{"formula": "chalcopyrite CdSiAs2", "xc": "mBEEF", "mean atomic volume [Å^3/atom]": 24}
{"formula": "Pt-Co-Rh-Ni compound PtCoRh3Ni3", "sg": "Pmm2", "xc": "SevenNet-0 (machine-learned potential)", "mean atomic volume [Å^3/atom]": 13}
{"formula": "tantalum nickel germanide Ta6NiGe2", "sg": "P-62m", "xc": "PET-OMat-S (machine-learned potential)", "mean atomic volume [Å^3/atom]": 17}
{"formula": "Hg4Zn3Cd3S6Te4", "sg": "Cm", "xc": "SevenNet-0 (machine-learned potential)", "mean atomic volume [Å^3/atom]": 28}
{"formula": "NaBaBO3", "sg": "C2/m", "xc": "vdW-DF3-opt2", "mean atomic volume [Å^3/atom]": 13, "measured": "volume = 13.52 Å³/atom (296 K, diffraction)"}
{"formula": "CaMg5Zn2", "sg": "Immm", "xc": "DFT (LDA)", "mean atomic volume [Å^3/atom]": 21}
{"formula": "Sr4PbS5", "sg": "I4/m", "xc": "DFT (PBEsol)", "mean atomic volume [Å^3/atom]": 27}
{"formula": "Ta-Ag-Cu compound TaAg2Cu", "sg": "P4/mmm", "xc": "DFT (PBEsol)", "mean atomic volume [Å^3/atom]": 15}
{"formula": "strontium palladium nickel arsenide Sr2PdNiAs4", "sg": "Amm2", "xc": "DFT (r2SCAN)", "mean atomic volume [Å^3/atom]": 21}
{"formula": "Lu3Sb3TeO12", "sg": "P1", "xc": "rev-vdW-DF2", "mean atomic volume [Å^3/atom]": 14}
{"formula": "titanium sulfide TiS3", "sg": "Cmcm", "xc": "r²SCAN+D3(BJ)", "mean atomic volume [Å^3/atom]": 19, "measured": "TiS3 (P21/m): volume = 18.12 Å³/atom (293 K, diffraction)"}
{"formula": "Sr-Ru-Ga compound Sr2RuGa", "sg": "R3m", "xc": "DFT (r2SCAN)", "mean atomic volume [Å^3/atom]": 33}